Computed values

* MgHfN2 (I41/amd): DFT-HSE06 calculated VBM–CBM gap 1.78 eV
* Al3Pt (P2_1/m): r2SCAN+SOC calculated VBM–CBM gap 0.00 eV
* In2Ga2PSb3 (P3m1): DFT-PBEsol calculated VBM–CBM gap 0.00 eV
* high-temperature Ru2Ge3, ε_biax = +1.5% in the (001) plane: DFT-PBEsol calculated VBM–CBM gap 0.22 eV; vs lab value: unstrained Ru2Ge3 (high-temperature, P-4c2): band gap 0.34 eV (thermal gap)
* Mn3Pb (P63/mmc): DFT-HSE06 calculated VBM–CBM gap 0.00 eV
* HfZr3Ru4Sb4 (P-43m): DFT (LDA) calculated VBM–CBM gap 0.00 eV
* Co2Ru3Nb (P-6m2): DFT (LDA) calculated VBM–CBM gap 0.00 eV
* TaMoN (P4/nmm): HISS+SOC calculated VBM–CBM gap 0.00 eV
* K2Fr2OBr2 (I4/mmm): DFT-r2SCAN calculated VBM–CBM gap 1.41 eV
* AlB2N3 (Cm), at 10 gigapascals: RS-DDH calculated VBM–CBM gap 4.28 eV
* Os2TbSi2 (I4/mmm): DFT-HSE06 calculated VBM–CBM gap 0.00 eV
* Be3Zn2SeTe4 (R3m), -2.25% uniaxial strain along [11-20], other dimensions held: r2SCANh calculated VBM–CBM gap 2.20 eV
* CaMg (Cmmm): DFT-HSE06 calculated VBM–CBM gap 0.00 eV
* AlIn4P4Sb (P1): GW (G₀W₀@PBE) calculated VBM–CBM gap 1.30 eV
* Li2BaP2 (I4/mmm): DFT-HSE06 calculated VBM–CBM gap 0.79 eV
* Ir5Ni (P-6m2): PBEsol+SOC calculated VBM–CBM gap 0.00 eV
* sodium magnesium phosphate (NaMgPO4) (I-4), at 20 gigapascals: DFT-r2SCAN calculated VBM–CBM gap 6.46 eV
* PbHgCu2Te4 (I-42m): DFT-PBEsol calculated VBM–CBM gap 0.00 eV
* indium monotelluride (InTe) (Cm): GW (G₀W₀@r2SCAN) calculated VBM–CBM gap 1.14 eV; vs lab value: InTe (I4/mcm): band gap 0.22 eV (polycrystal, optical absorption)
* Pt2HfSe5Te (Cm): rVV10 calculated VBM–CBM gap 0.23 eV
* L10 CuAu, -1% strain applied along the [100] axis: DFT-HSE06 calculated VBM–CBM gap 0.00 eV
* KTlS2 (I4/mcm): DFT-HSE06 calculated VBM–CBM gap 2.34 eV
* Be2HF3 (C2): DFT-PBEsol calculated VBM–CBM gap 7.47 eV
* Hf2Pt2AlSb (I-42d): DFT-HSE06 calculated VBM–CBM gap 1.36 eV